Computed values

In the lab, NbBr5 (phase not stated) shows a band gap of 2.0 eV. At the B3LYP level, NbBr₅ in P1̄ (remark: it relaxed far from the starting structure) shows a calculated energy gap of 3.07 eV.
Experimentally, Ba2YGaTe5 (Cmc21) has a band gap of 1.08 eV (powder, diffuse reflectance). At the r2SCAN, corrected for spin-orbit coupling level, Ba2YGaTe5 in Cmc21 shows a calculated energy gap of 0.54 eV.
At the rev-vdW-DF2 level, Na₂Ti₃O₇ in P2₁/m (remark: without LO-TO splitting) shows a highest phonon wavenumber at q = 0 (without LO–TO splitting) of 883 1/cm.
Experiment gives ScAl (Pm-3m) a = 3.45 Å (CsCl type, 298 K). At the HSEsol level, B2 ScAl in Pm-3m shows a unit-cell parameter a of 3.342 angstrom.
In experiments on BaH2 (Pnma), the formation enthalpy is -171.1 kJ/mol (298 K). According to LAK, BaH₂ in Pnma has a ΔE_f of -0.66 eV atom⁻¹.
At the optB88-vdW level, chalcopyrite AgGaTe₂ (remark: without LO-TO splitting) shows a highest phonon wavenumber at q = 0 (without LO–TO splitting) of 191 1/cm.
Experimentally, K2ReH9 (P-62m) has a = 9.585, c = 5.532 Å (powder, synchrotron X-ray diffraction). At the DFT (LDA) level, K₂ReH₉ in P6̄2m shows a unit-cell parameter a of 9.248 angstrom and a lattice constant c of 5.351 angstrom.
At the vdW-DF-cx level, NiNb₂O₆ in Pbcn shows a μ_spin(Ni) of 1.50 Bohr magnetons.